Task: estimate the BLYP result for trigonal Cs3Sb2Cl9 (P321) (-1.5% biaxial strain parallel to (11-20)).
Answer: mean electron mass 1.03 m_e

Q: What does PBE+D3(BJ) give for SnSiS2Te2 (Pm)?
A: The density is 5.332 g/cm³, the mean distance to the nearest neighbour is 2.516 Å, the lattice constant a is 6.242 Å, the lattice constant b is 3.549 Å, the lattice constant c is 6.558 Å and the β of the conventional cell is 92.32 °.

Task: estimate the GGA-PBEsol result for HfWO5 (Pmn21) (-1% uniaxial strain along [100]).
Answer: volume 14.1 Å³/atom

Task: estimate the SevenNet-l3i5+D3(BJ) (machine-learned potential) result for BaSrOS (R3m).
Answer: energy of formation -2.41 eV/atom

Q: What does r²SCAN give for ordered Ga0.25Al0.75N (P-4m2) (-3.6% biaxial strain parallel to (110))?
A: The strain normal to the (110) plane is 3.519 %.

Task: estimate the RPBE result for a sheet of WSSe (+2% uniaxial strain in its plane, at right angles to a shortest lattice vector).
Answer: hole mass (harmonic mean over directions) 0.416 m_e

Q: What does GGA-PBE give for YKS2 (R-3m) (ε_[1-100] = -1.5%, uniaxial)?
A: The lattice constant c is 22.17 Å, the density is 3.071 g/cm³, the mean distance to the nearest neighbour is 2.864 Å, the shortest distance from K to its first shell of neighbours is 3.197 Å, the longest distance from K to its first shell of neighbours is 3.206 Å and the mean transverse strain is 0.368 %.
In experiments on unstrained YKS2 (R-3m), c = 21.884 Å (X-ray diffraction).

Task: estimate the GGA-PBE result for ordered Cd0.75Zn0.25O (P-6m2).
Answer: volume 15.2 Å³/atom

Q: What does PET-OMat-S (machine-learned potential) give for GaIn3Ag3Au (Amm2) (-2% biaxial strain parallel to (010))?
A: The energy relative to the unstrained cell is 4.162 meV/atom and the mean in-plane stress, positive in tension is -1.586 GPa.

Task: estimate the GGA-PBE result for GaMn (P4/mmm) (lattice parameters set to TiGa values).
Answer: net moment 1.57 μB/atom

Task: estimate the GGA-PBEsol result for ThO2 (Fm-3m) (-1% biaxial strain parallel to (001)).
Answer: volume 14.1 Å³/atom
In the lab, unstrained ThO2 (Fm-3m) shows a volume of 14.63 Å³/atom (diffraction).

Q: What does PBE+U give for VAgLa4O8 (Cmmm)?
A: The volume is 15.2 Å³/atom.

Q: What does HSE give for Ga2BAs3 (P3m1) (-1% biaxial strain parallel to (0001))?
A: The calculated band gap is 0.65 eV.

Q: What does GGA-PBE give for Ba2TiSnO6 (P4/mmm) (-3% biaxial strain in the (110) plane, other dimensions held)?
A: The calculated smallest direct gap is 2.022 eV.

Q: What does GGA-PBEsol give for SnSi3C2Ge2 (Pm)?
A: The density of states within about 0.2 eV of the Fermi level is 0.255 states/eV per atom.

Q: What does GGA-PBEsol give for InZnScO4 (R3m)?
A: The lattice constant a is 3.395 Å, the lattice constant c is 26.38 Å, the density is 5.471 g/cm³ and the mean distance to the nearest neighbour is 2.025 Å.

Task: estimate the MEAM (force field) result for TiNi (I4/mmm) (remark: doubtful: it relaxed to a cell whose proportions differ from the given one's by over 8%).
Answer: volume 13.5 Å³/atom
In the lab, TiNi (P21/m) shows a volume of 13.69 Å³/atom (diffraction).

Task: estimate the r²SCAN result for GaAlNP (P3m1).
Answer: calculated band gap 0.00 eV

Q: What does GGA-PBEsol give for NiPtGeSi (Pmn2_1)?
A: The volume is 14.1 Å³/atom.

Q: What does MACE-MPA-0 (machine-learned potential) give for AlVO3 (R-3) (-1.5% biaxial strain parallel to (0001))?
A: The energy relative to the unstrained cell is 5.535 meV/atom and the mean in-plane stress, positive in tension is -6.177 GPa.

Q: What does LAK give for WGeSi (Cmcm) (+2% biaxial strain parallel to (010))?
A: The volume is 14.9 Å³/atom.

Task: estimate the GGA-PBEsol result for HfTiC2 (P4/mmm).
Answer: volume 11.2 Å³/atom

Q: What does r²SCAN give for Re4Y2SiGeC2 (Amm2) (remark: doubtful: the average over energy may be far from the value at the Fermi level itself, and can even change the other way)?
A: The density of states within about 0.2 eV of the Fermi level is 0.474 states/eV per atom.

Q: What does TPSS give for Cr2NbSi6 (C222) (ε_biax = +2% in the (001) plane, all other strains zero)?
A: The density of states within about 0.2 eV of the Fermi level is 0.446 states/eV per atom.

Q: What does WC give for Sn2GeSiO8 (Cmm2) (+2% biaxial strain parallel to (001))?
A: The hole mass (harmonic mean over directions) is 1.589 m_e.

Q: What does r²SCAN+D3(BJ) give for ordered Sn0.25Si0.75O2 (Immm) (remark: without LO-TO splitting)?
A: The top optical phonon is 954 cm-1.

Q: What does PET-OMat-S (machine-learned potential) give for Fe2O3 (R-3c)?
A: The volume is 10.6 Å³/atom.
Experimentally, it has a volume of 10.06 Å³/atom (diffraction).

Q: What does PBE+D3 give for AlGa2N3 (P6_3mc)?
A: The calculated band gap is 2.56 eV.
When AlGa2N3 (alloy, P63mc) is measured, the band gap is 4.09 eV (film, photoluminescence peak).

Task: estimate the r²SCAN result for Pd2YSb2 (P4/nmm).
Answer: density 8.201 g/cm³, mean distance to the nearest neighbour 2.757 Å, lattice constant a 4.434 Å, lattice constant c 11.23 Å and mean distance from the Y site to its 18 nearest neighbours 3.570 Å

Q: What does HSE06@PBE give for ordered MoSe0.25Te1.75 (P3m1)?
A: The calculated smallest direct gap is 1.152 eV.

Q: What does GGA-PBEsol give for GaInNAs (Pm) (ε_[010] = -0.5%, uniaxial)?
A: The longest distance from Ga to its first shell of neighbours is 2.126 Å and the mean transverse strain is 0.131 %.

Task: estimate the PET-OMat-S (machine-learned potential) result for In3Pt2 (P-3m1).
Answer: volume 20.8 Å³/atom